DFT results

compound	space group	case	theory	remark	result	experiment
monoclinic BiNa3O4	P2/c	neutral sodium vacancy (site 3 of 3), 32-atom supercell, elemental reference states	MACE-MPA-0 (machine-learned potential)	-	E_f 3.49 eV	-
(110) Heusler Co2MnSi surface	Fm-3m	3.9-Å-thick slab	r2SCAN+rVV10	doubtful: it includes the strain energy of another functional's geometry	surface energy per unit area 2.74 J/m²	-
rutile-type zirconia	P4_2/mnm	-	mBJ	-	calculated largest eigenvalue gap in the neighborhood of the Fermi level 4.560 eV; calculated electronic gap between occupied and empty levels 4.560 eV	ZrO2 (P21/c): band gap 5.5 eV
KSb	P21/c	(010) surface, 10.6 Å film	PBE+D3	-	CBM depth below vacuum 3.08 eV	-
(100) tetragonal CoNi2Si6 surface	I4/mmm	5.7-Å-thick slab	MACE-MPA-0 (machine-learned potential)	-	surface energy per unit area 1.37 J/m²	-
orthorhombic GeS	Pnma	sheet, 2 layers	rev-vdW-DF2	-	IP 5.10 eV	GeS (orthorhombic (GeS-type, Pnma)): ionisation energy 5.7 eV (photoemission)
BaSrTiSnO6	F-43m	-	DFT (r2SCAN)	doubtful: it includes the strain energy of another functional's geometry	Ba2TiSnO6–Sr2TiSnO6 mixing energy (Fm-3m endmembers as reference) 6.688 meV per atom	-
(110) face-centered cubic titanium surface	-	5.7-Å-thick slab	DFT (PBEsol)	-	electronic DOS in a window of about ±0.2 eV centered on the Fermi energy 1.802 states/eV per atom	-
(111) fcc ruthenium surface	-	4.4-Å-thick slab	SevenNet-0 (machine-learned potential)	-	surface energy per unit area 2.51 J/m²	-
monoclinic ordered CoGe0.5Si0.5	P2_1	-	DFT (PBEsol)	-	lattice constant a 4.481 angstrom; cell parameter along the b axis 4.474 angstrom; cell length c 8.958 angstrom	-
cubic ordered SrTe0.25Se0.75	Pm-3m	-	DFT (PBEsol)	-	formation energy -1.95 eV atom⁻¹	-
MgGeAs2	Pna21	(010) surface, 12.6 Å film	PBEsol+D3	-	CBM depth below vacuum 4.16 eV	-
tetragonal ordered Sr3Sn0.5Ge0.5O	P4/mmm	-	DFT (PBE)	doubtful: it includes the strain energy of another functional's geometry	formation energy -1.43 eV atom⁻¹	-
tetragonal Ge3LaRh	I4mm	-	DFT (PBEsol)	-	electronic DOS in a window of about ±0.4 eV centered on the Fermi energy 0.334 states/eV per atom	-
(010) monoclinic CNY surface	C2/m	7.4-Å-thick slab	hybrid DFT (HSE06)	-	calculated minimum direct band gap 1.140 eV	-
tetragonal cesium bromide	I4/mmm	neutral bromine self-interstitial, (001) biaxial strain ε = -1.5%, 32-atom cell, Br-rich limit	MACE-MPA-0+D3(BJ) (machine-learned potential)	-	E_f -0.31 eV	-
1T-titanium diselenide	-	atomically thin sheet, 2 monolayers	optB88-vdW	-	cleavage energy E_cl 0.42 J/m²	-
corundum-type indium oxide	R-3c	neutral oxygen vacancy, oxygen-rich, 30 atoms/cell	SevenNet-0 (machine-learned potential)	-	E_f 3.56 eV	-
IrPt	C2/m	(100) surface, 9.0 Å film	MACE-MPA-0 (machine-learned potential)	-	surface energy per unit area 1.96 J/m²	-
(110) orthorhombic Cu2NiPt surface	Pmm2	4.2-Å-thick slab	DFT (PBE)	doubtful: it includes the strain energy of another functional's geometry	surface energy per unit area 1.79 J/m²	-
LaScNb2O8	I-4	neutral O vacancy (site 2 of 2), 24-atom cell, from the pure elements	MACE-MPA-0+D3(BJ) (machine-learned potential)	-	E_f 5.14 eV	-
InAlSe2	-	sheet	DFT (PBEsol)	doubtful	electron effective mass 0.21 mₑ	-
geikielite (MgTiO3)	R-3	(0001) surface, 9.2 Å film	DFT (PBEsol)	-	IP 5.98 eV	-
AlBN2	P-6m2	-	rVV10	-	cell volume per atom 11.9 Å³ per atom	-